DFT results

| Formula | Symmetry | Case | lab value | Theory | Result |
|---|---|---|---|---|---|
| Sn7Ge | #215 | - | - | GGA-PBEsol | density 5.638 g/cm³; mean distance to the nearest neighbour 2.739 Å; lattice constant a 6.433 Å; mean distance from Ge to its 4 nearest neighbours 2.692 Å; mean distance from Sn to its 4 nearest neighbours 2.800 Å |
| Mo (molybdenum) | - | -0.8% biaxial strain parallel to (001) | unstrained Mo (bcc, Im-3m): density 10.24 g/cm³ (293 K) | GGA-PBEsol | density 10.51 g/cm³; mean distance to the nearest neighbour 2.700 Å; shortest distance from Mo to its first shell of neighbours 2.700 Å; longest distance from Mo to its first shell of neighbours 2.700 Å; strain normal to the (001) plane 0.518 % |
| Rb2ICl | #123 | - | - | GGA-PBEsol | density 3.236 g/cm³; mean distance to the nearest neighbour 3.496 Å; mean distance from Cl to its 6 nearest neighbours 3.497 Å; mean distance from I to its 6 nearest neighbours 3.497 Å |
| rock-salt strontium selenide | #225 | -2.4% biaxial strain parallel to (001) | unstrained SrSe (NaCl type, Fm-3m): density 4.53 g/cm³ (calculated (X-ray) density) | GGA-PBEsol | density 4.838 g/cm³; mean distance to the nearest neighbour 3.026 Å; shortest distance from Se to its first shell of neighbours 3.026 Å; longest distance from Se to its first shell of neighbours 3.122 Å; strain normal to the (001) plane 0.677 % |
| Ca2MgWO6 (calcium magnesium tungstate) | #225 | - | - | r²SCAN | density 5.391 g/cm³; mean distance to the nearest neighbour 2.085 Å; lattice constant a 7.794 Å; mean distance from the Ca site to its 12 nearest neighbours 2.756 Å |
| RuSe2 (ruthenium diselenide) | #58 | - | RuSe2 (pyrite, Pa-3): density 8.25 g/cm³ | GGA-PBEsol | density 7.975 g/cm³; mean distance to the nearest neighbour 2.440 Å; lattice constant a 4.846 Å; lattice constant b 5.939 Å; lattice constant c 3.748 Å; mean distance from the Ru site to its 6 nearest neighbours 2.451 Å |
| AgInTe2 (silver indium telluride) | #122 | - | density 6.12 g/cm³ (chalcopyrite, X-ray), a = 6.42, c = 12.59 Å (chalcopyrite, 298 K) | GGA-PBEsol | density 6.014 g/cm³; mean distance to the nearest neighbour 2.761 Å; lattice constant a 6.429 Å; lattice constant c 12.77 Å; mean distance from the Ag site to its 4 nearest neighbours 2.745 Å |
| TaWMoRh | F-43m | - | - | GGA-PBEsol | density 15.07 g/cm³; mean distance to the nearest neighbour 2.722 Å; lattice constant a 6.286 Å; mean distance from the Rh site to its 8 nearest neighbours 2.722 Å |
| Cs3RbI4 | #221 | - | - | GGA-PBEsol | density 3.790 g/cm³; mean distance to the nearest neighbour 3.787 Å; lattice constant a 7.574 Å; mean distance from Rb to its 6 nearest neighbours 3.787 Å; mean distance from Cs to its 6 nearest neighbours 3.787 Å |
| Hg2TeS | P-4m2 | - | - | GGA-PBEsol | density 7.790 g/cm³; mean distance to the nearest neighbour 2.642 Å; mean distance from Te to its 4 nearest neighbours 2.789 Å; mean distance from S to its 4 nearest neighbours 2.594 Å |
| half-Heusler TiNiSn | F-43m | - | density 7.14 g/cm³ (AgAsMg type, powder, X-ray density), a = 5.941 Å (quoted from Jeitschko) | GGA-PBEsol | density 7.402 g/cm³; mean distance to the nearest neighbour 2.541 Å; lattice constant a 5.869 Å; mean distance from the Ti site to its 4 nearest neighbours 2.541 Å |
| ScGaPAs | R3m | - | - | GGA-PBEsol | density 3.794 g/cm³; mean distance to the nearest neighbour 2.436 Å; lattice constant a 4.038 Å; lattice constant c 20.51 Å; mean distance from the Sc site to its 4 nearest neighbours 2.554 Å |
| Hf | Fm-3m | - | Hf (hcp (A3 type), P63/mmc): density 13.3 g/cm³ (293 K, X-ray density) | GGA-PBEsol | density 13.80 g/cm³; mean distance to the nearest neighbour 3.120 Å; lattice constant a 4.413 Å; mean distance from the Hf site to its 12 nearest neighbours 3.120 Å |
| Ga4As3Sb | #121 | - | - | GGA-PBEsol | density 5.394 g/cm³; mean distance to the nearest neighbour 2.476 Å; lattice constant a 5.778 Å; lattice constant c 11.54 Å; mean distance from the Ga site to its 4 nearest neighbours 2.502 Å |
| SrPd2Ge2 | #139 | - | a = 4.422, c = 10.131 Å (ThCr2Si2 type, polycrystal, powder X-ray diffraction) | GGA-PBEsol | density 7.605 g/cm³; mean distance to the nearest neighbour 2.677 Å; lattice constant a 4.360 Å; lattice constant c 10.24 Å; mean distance from the Pd site to its 4 nearest neighbours 2.507 Å |
| marcasite-type OsP2 | Pnnm | - | density 9.541 g/cm³ (x-ray), a = 5.084, b = 5.874, c = 2.904 Å (120 K, diffraction, on the paper's own axes) | GGA-PBEsol | density 9.562 g/cm³; mean distance to the nearest neighbour 2.275 Å; lattice constant a 5.099 Å; lattice constant b 5.895 Å; lattice constant c 2.913 Å; mean distance from the P site to its 6 nearest neighbours 2.528 Å |
| TiTaAg2 | P-6m2 | - | - | r²SCAN | density 10.70 g/cm³; mean distance to the nearest neighbour 2.839 Å; lattice constant a 2.839 Å; lattice constant c 9.887 Å; mean distance from the Ag site to its 12 nearest neighbours 2.902 Å |
| RuRhNiAl3 | #99 | - | - | GGA-PBEsol | density 7.479 g/cm³; mean distance to the nearest neighbour 2.528 Å; lattice constant a 2.973 Å; lattice constant c 8.631 Å; mean distance from the Rh site to its 14 nearest neighbours 2.739 Å |
| fluorite-type strontium fluoride | - | -2.4% biaxial strain parallel to (001) | unstrained SrF2 (Fm-3m): density 4.24 g/cm³ (theoretical full density) | GGA-PBEsol | density 4.480 g/cm³; mean distance to the nearest neighbour 2.474 Å; shortest distance from Sr to its first shell of neighbours 2.474 Å; longest distance from Sr to its first shell of neighbours 2.474 Å; strain normal to the (001) plane 1.903 % |
| CdTe (cadmium telluride) | - | -2.4% biaxial strain parallel to (001) | unstrained CdTe (F-43m): density 5.9 g/cm³ (298 K) | GGA-PBEsol | density 5.927 g/cm³; mean distance to the nearest neighbour 2.797 Å; shortest distance from Te to its first shell of neighbours 2.797 Å; longest distance from Te to its first shell of neighbours 2.797 Å; strain normal to the (001) plane 3.190 % |
| Na4I3F | Pm-3m | - | - | GGA-PBEsol | density 3.456 g/cm³; mean distance to the nearest neighbour 3.091 Å; lattice constant a 6.182 Å; mean distance from I to its 6 nearest neighbours 3.091 Å; mean distance from F to its 6 nearest neighbours 3.091 Å |
| NiCu3 | Pm-3m | - | - | GGA-PBEsol | density 9.414 g/cm³; mean distance to the nearest neighbour 2.496 Å; lattice constant a 3.530 Å; mean distance from the Ni site to its 12 nearest neighbours 2.496 Å |
| Ga (gallium) | #64 | uniaxial [100] strain of +0.5% | unstrained Ga (Cmce): density 5.904 g/cm³ (near STP) | GGA-PBEsol | density 6.052 g/cm³; mean distance to the nearest neighbour 2.481 Å; shortest distance from Ga to its first shell of neighbours 2.481 Å; longest distance from Ga to its first shell of neighbours 2.787 Å; mean transverse strain -0.144 % |
| Li3AgBr4 | Pm-3m | - | - | GGA-PBEsol | density 4.391 g/cm³; mean distance to the nearest neighbour 2.767 Å; lattice constant a 5.534 Å; mean distance from Ag to its 6 nearest neighbours 2.767 Å; mean distance from Li to its 6 nearest neighbours 2.767 Å |